First-principles data

MACE-MPA-0 (machine-learned potential) run on YbPb [P4/mmm] finished: ΔHf = -0.55 eV atom⁻¹; vs measured: formation enthalpy = -130 kJ/mol (300 K, direct synthesis calorimetry)
r2SCAN+rVV10 run on SrSc4Ni5 [P4/mmm] finished: electronic DOS in a window of about ±0.2 eV centered on the Fermi energy = 0.612 states/eV per atom
PET-MAD-S 1.6 (machine-learned potential) run on WMo15 [Cmmm], neutral H interstitial, 32-atom cell, W-rich finished: ΔEf = 0.46 eV
HSE06 hybrid DFT run on Sc2AsSe [P63/mmc], W substituting for Sc, 1 in 16 finished: electronic DOS in a window of about ±0.4 eV centered on the Fermi energy = 0.295 states/eV per atom
r2SCAN meta-GGA run on Rb2AlInAs2O [P1, no. 1] finished: cell volume per atom = 26.0 Å^3/atom
HSE06 hybrid DFT run on Zn2Ge3O8, (100)-cut slab, slab thickness of about 10 Å, surface indexed in the ordered cell finished: calculated E_gap = 4.53 eV
r2SCAN+D3(BJ) run on Mg2Cd3S5 [Imm2, no. 44], neutral vacancy on the S sublattice (VS) (next to 3 Cd and 1 Mg), 30-site supercell, all Δμ = 0 relative to the elemental phases finished: ΔEf = 3.35 eV
r2SCAN meta-GGA run on IrNiCu2(110) surface [P4mm, no. 99], 9.2-Å-thick slab finished: ⟨dNN⟩ = 2.469 Å, distance between the top and bottom atomic planes of the slab = 7.340 Å, smallest interatomic separation = 2.426 Å